MACE-MPA-0 (machine-learned potential) predicts that intermetallic Ti2W3Ni (C2) (2 GPa) (remark: doubtful) has a V/N of 15.4 Å³/atom. r2SCAN meta-GGA predicts that AlGaS2Te (Pmm2) has a V/N of 25.8 Å³/atom. r2SCAN meta-GGA gives intermetallic CoAg2Cu2 (I4/mmm) a V/N of 13.8 Å³/atom. DFT-LDA predicts that 1T-TiTe2 (P-3m1) (+1% uniaxial strain along [11-20]) has a V/N of 24.5 Å³/atom. Experimentally, unstrained TiTe2 (P-3m1) has a volume of 26.76 Å³/atom (diffraction). vdW-DF2 predicts that Mo3ZrSe2Te6 (P3m1) has a V/N of 29.3 Å³/atom. DFT (PBEsol) gives γ-Ti3O5 (C2/c) a V/N of 10.5 Å³/atom. Experiment gives Ti3O5 (C2/c) a volume of 10.68 Å³/atom (300 K, diffraction). DFT (PBEsol) predicts that Ca7Bi3O2 (I4/mmm) (+2.4% biaxial strain in the (001) plane) has a V/N of 24.9 Å³/atom. r2SCAN meta-GGA gives Ca2MgSi2Se7 (P-421m) a V/N of 27.4 Å³/atom. PET-MAD-S 1.6 (machine-learned potential) predicts that Ba2SeH2 (I4/mmm) has a V/N of 24.2 Å³/atom. DFT (PBEsol) predicts that SnGe3STeSe2 (Pm) (Pm ordered phase, 46% dissimilar pairs) has a V/N of 23.4 Å³/atom. DFT-LDA predicts that L12 Al3Y has a V/N of 18.3 Å³/atom. CHGNet 0.3.0+D3(BJ) (machine-learned potential) predicts that Ba2LaRuO6 (barium lanthanum ruthenium oxide) (R-3) has a V/N of 15.8 Å³/atom. Experimentally, Ba2LaRuO6 (P-1) has a volume of 15.59 Å³/atom (diffraction). PET-OMAD-S (machine-learned potential) gives intermetallic Au2In4Bi (I4mm) a V/N of 23.3 Å³/atom. DFT (PBEsol) gives W3GaC2 (P63/mmc) (at 16 GPa) a V/N of 11.6 Å³/atom. r2SCAN meta-GGA predicts that Ag (-1.5% equibiaxial strain in (111)) (remark: doubtful: the k-mesh, or the interpolation on it, may be too coarse) has a V/N of 17.0 Å³/atom. Measurements on unstrained Ag (Fm-3m) find a volume of 17.06 Å³/atom (diffraction). HSE06 hybrid DFT gives SnHgLi2S2Te2 (C2) a V/N of 27.6 Å³/atom. r2SCAN meta-GGA predicts that CrTi2HfN4 (chromium titanium hafnium nitride) (R3m) (2 GPa) has a V/N of 9.8 Å³/atom. PET-MAD-S 1.6 (machine-learned potential) predicts that Cu2Ga2SeTe3 (Fmm2) has a V/N of 25.9 Å³/atom. DFT-LDA gives B2 NiMn (Pm-3m) (+1% biaxial strain in the (001) plane) a V/N of 11.3 Å³/atom. When unstrained NiMn (Pm-3m) is measured, the volume is 13.23 Å³/atom (diffraction). r2SCAN+rVV10 gives Ta3NbW2Cu2 (Pmm2) a V/N of 15.8 Å³/atom. HSE06 hybrid DFT gives intermetallic MoFeIr2 (P4/mmm) ([001] axis strained uniaxially by +1.2%) a V/N of 13.4 Å³/atom. BEEF-vdW gives Pd2CuGe (palladium copper germanide) (Fm-3m) a V/N of 14.7 Å³/atom. DFT (PBEsol) gives SnZnAg2Se3Te (Cm) a V/N of 27.0 Å³/atom. PET-MAD-S 1.6 (machine-learned potential) predicts that Ba4Zr3TiO12 (barium zirconium titanium oxide) (P4/mmm) (2 GPa) has a V/N of 14.2 Å³/atom. r2SCAN+rVV10 gives Al2PtRh2IrMn2 (P-4m2) (P-4m2 ordered phase, 100% dissimilar pairs) a V/N of 13.7 Å³/atom. DFT (PBEsol) predicts that Ba2CaRuSe6 (I4/m) (+1.2% biaxial strain in the (001) plane) has a V/N of 27.2 Å³/atom. r2SCAN+D3(BJ) predicts that C7H3F2As (P21/m) (4 GPa) has a V/N of 10.7 Å³/atom. DFT (PBEsol) gives Ga5C3N (P63mc) a V/N of 12.1 Å³/atom. DFT (PBEsol) gives Cs3Na3As2 (cesium sodium arsenide) (P3m1) a V/N of 37.8 Å³/atom. LDA+U predicts that FeCs2BrF6 (I4/mmm) (alternating spin-up and spin-down (001) planes) (remark: doubtful: the cells may differ in a second way, such as a distortion that only some of them made, so their differences needn't come from the stated change) has a V/N of 17.7 Å³/atom. PET-MAD-S 1.6 (machine-learned potential) predicts that CoPtPd2Si5 (P3m1) (+1.5% uniaxial strain along [0001]) has a V/N of 15.3 Å³/atom. PET-OMat-S (machine-learned potential) predicts that HfSn5N8 (hafnium tin nitride) (R-3m) has a V/N of 13.6 Å³/atom.